DFT results

Crystal; Symmetry; System; Theory; Remark; Result; measured
triclinic Si₆Ge₃CSn₂; P1; -; DFT (PBEsol); -; avg. distance from C to its 4 NNs 1.994 angstrom; -
CaMgF4; Cmmm; (010) surface, 3.6 Å film; HSE06@PBE; -; theoretical band gap 6.02 eV; -
AgAlSeTe; Cc; (010) surface, 8.8 Å film; DFT (PBE); -; "mean distance to the closest neighbouring atom 2.536 angstrom; film thickness t from the outermost nuclear positions 7.791 angstrom; minimum distance between any two atoms 2.412 angstrom"; -
PbTiO3; R3m; -; revPBE; -; volume 13.3 Å^3/atom; PbTiO3 (P4mm): volume = 12.66 Å³/atom (90 K, diffraction)
orthorhombic TiNbO₄; Cmmm; -; DFT (PBE); -; largest atomic spin magnetic moment 0.254 μ_B; -
OsSe2; Pnnm; -; DFT (PBEsol); -; E_form -0.23 eV atom⁻¹; OsSe2 (cubic, Pa-3): formation enthalpy = -120.1 kJ/mol (298 K)
HfSSe; P3m1; sheet, 3 layers; PBE+D3(BJ); -; valence band maximum below the vacuum level 5.67 eV; -
rhombohedral Ga₄P₂AsSb; R3m; (112̄0) facet, d_slab = 4.0 Å; DFT (PBEsol); -; valence band maximum below the vacuum level 5.28 eV; -
AlAs; -; -; DFT (LDA); -; volume 22.5 Å^3/atom; volume = 22.67 Å³/atom (diffraction)
3R-MoSe2; R3m; sheet, 2 layers; HSE06@PBE; doubtful; E_vac − E_CBM 3.61 eV; -
trigonal ZrTe₂; P3̄m1; 2D slab, 3L; PBE+D3(BJ); -; workfunction 4.90 eV; -
Pb2SSe; P2/m; -; PET-OMat-S (machine-learned potential); -; volume 28.5 Å^3/atom; -